First-principles data

NbTiPtSe6 in P3m1 by optB88-vdW (remark: doubtful: it includes the strain energy of another functional's geometry) -> formation energy from the elements -0.76 eV per atom
Na2YAgI5Br in P1 by PBEsol -> atomic volume 36.6 A^3/atom
AlGaS<sub>2</sub>F<sub>2</sub> in Pm, #6 by TM -> calculated band gap E<sub>g</sub> 3.78 eV
scheelite ScVO<sub>4</sub>, +1.5% biaxial strain in the (001) plane, other dimensions held by r2SCAN -> calculated minimum direct energy gap 2.751 eV; vs experiment: unstrained ScVO4 (I41/amd): optical gap 3.49 eV (77 K, lowest band of the luminescence excitation spectrum)
RbAuC<sub>2</sub> in P4/mmm, #123, -1.5% uniaxial strain along [001] by PBEsol -> strain-induced change in total energy 7.685 meV atom⁻¹, uniaxial normal stress (compression negative) -6.562 GPa
VAu in P4/mmm, #123 by r2SCAN -> formation energy from the elements 0.06 eV per atom
RbCdBiF<sub>6</sub> in P312, #149 by r²SCAN+D3(BJ)-ATM -> average high-frequency dielectric constant 2.204, zero-frequency electronic refractive index (directional average) 1.485, double refraction (n<sub>e</sub> − n<sub>o</sub>) -0.107
V<sub>2</sub>CuS<sub>4</sub> in Imm2, #44, at 10 GPa by OFR2 -> average DOS within approximately ±0.2 eV of the Fermi level 0.599 states/eV per atom